Computed values

## RhBO3 (space group R-3c)
r2SCAN results
enthalpy of formation: -1.76 eV atom⁻¹

## Sn3AsBr3 (space group R3m)
r2SCAN+rVV10 results
enthalpy of formation: -0.43 eV atom⁻¹

## rhombohedral CdUO4
r2SCAN results
enthalpy of formation: -2.64 eV atom⁻¹

## CuSi2P3 (space group Cc)
r2SCAN+rVV10 results
enthalpy of formation: -0.27 eV atom⁻¹

## Tl3SCl (space group C2/m)
vdW-DF3-opt2 results
enthalpy of formation: -0.62 eV atom⁻¹

## Li2HgSnTe4 (space group I-42m)
r2SCAN+rVV10 results
enthalpy of formation: -0.55 eV atom⁻¹

## HfRu3B (space group Pm-3m)
r2SCAN results
enthalpy of formation: -0.52 eV atom⁻¹

## PbSb2O6-type CaSb2O6 (space group P-31m)
HSE06 results
enthalpy of formation: -1.91 eV atom⁻¹

## Na3Cu4S4 (space group C2/m)
r2SCAN+rVV10 results
enthalpy of formation: -0.75 eV atom⁻¹

## Li3AlF6 (space group R-3c)
r2SCAN+rVV10 results
enthalpy of formation: -3.45 eV atom⁻¹
experiment: Li3AlF6 (C2/c): formation enthalpy = -3384 kJ/mol, or -3.507 eV/atom (298 K, NIST-JANAF thermochemical tables)

## wurtzite LiI
PBEsol results
enthalpy of formation: -1.21 eV atom⁻¹
experiment: LiI (Fm-3m): formation enthalpy = -270.41 kJ/mol (298.15 K)

## GeP4Br4 (space group F-43m)
r2SCAN results
enthalpy of formation: -0.31 eV atom⁻¹

## InHfS3Cl (space group Pmma)
r2SCAN+rVV10 results
enthalpy of formation: -1.36 eV atom⁻¹

## β-PtI2 (space group P21/c)
r2SCAN+D4 results
enthalpy of formation: -0.13 eV atom⁻¹
experiment: PtI2 (phase not stated): formation enthalpy = -16.7 kJ/mol (298 K)

## SrTl2P2 (space group R-3m)
r2SCAN results
enthalpy of formation: -0.48 eV atom⁻¹

## CsTiCuAs2 (space group I-4m2), treated as non-magnetic
r2SCAN results
enthalpy of formation: -0.77 eV atom⁻¹